{"formula": "scandium aluminate", "sg": "R3c", "lab value": "ScAlO3 (orthorhombic perovskite, Pnma): bulk modulus = 232 GPa (298 K)", "xc": "PBE", "bulk modulus K [GPa]": 178}
{"formula": "Zn₃CdO₄", "sg": "P3m1", "case": "+1.5% isotropic strain within the (0001) plane", "lab value": "Zn3CdO4 (alloy, P63mc): band gap = 2.46 eV (film, near-band-edge luminescence)", "xc": "HSE06@PBE", "calculated energy gap [eV]": 1.74}
{"formula": "Mg2CdCaSe4", "sg": "Cm", "xc": "SevenNet-0 (machine-learned potential)", "bulk modulus K [GPa]": 41}
{"formula": "Al₂InSc₂N₅", "sg": "Immm", "case": "+3% uniaxial deformation along [100]", "xc": "PBEsol", "m_h* (harmonic average over directions) [mₑ]": 0.579, "strain energy per atom [meV atom⁻¹]": 10.97, "tension-positive uniaxial stress [GPa]": 11.09}
{"formula": "ZrHfSe₄", "sg": "I4̄m2", "case": "pressurized to 1.5 GPa", "xc": "HSE06", "calculated energy gap [eV]": 0.37}
{"formula": "cubic barium chloride", "xc": "PBEsol", "Voigt–Reuss–Hill shear modulus [GPa]": 13.15, "Young's modulus (Voigt–Reuss–Hill average) [GPa]": 34.89, "C11 [GPa]": 56.66, "C12 [GPa]": 22.17, "C44 [GPa]": 10.95}
{"formula": "Nb₂WC₃", "sg": "P3̄m1", "case": "pressurized to 10 GPa", "xc": "PBE", "calculated energy gap [eV]": 0.00}
{"formula": "Al₂GaB₃P₆", "sg": "P3m1", "xc": "LDA", "formation energy per atom [eV atom⁻¹]": -0.23}
{"formula": "Cd₅Co₅Sr₂", "sg": "P6̄m2", "xc": "SevenNet-l3i5 (machine-learned potential)", "Voigt–Reuss–Hill shear modulus [GPa]": 21.71, "Young's modulus (Voigt–Reuss–Hill average) [GPa]": 57.79, "C11 [GPa]": 76.68, "C12 [GPa]": 35.74, "C13 [GPa]": 46.21, "C33 [GPa]": 119.8}
{"formula": "GeSi7", "sg": "Amm2", "xc": "GFN1-xTB (tight binding)", "remark": "without LO-TO splitting", "ω_max(Γ) [cm^-1]": 442}
{"formula": "NaMnBi", "sg": "P4/nmm", "xc": "r2SCAN", "mean atomic volume [Å3/atom]": 26.2}
{"formula": "ReWO₆", "sg": "P4/mmm", "xc": "PBE", "mean atomic volume [Å3/atom]": 13.8}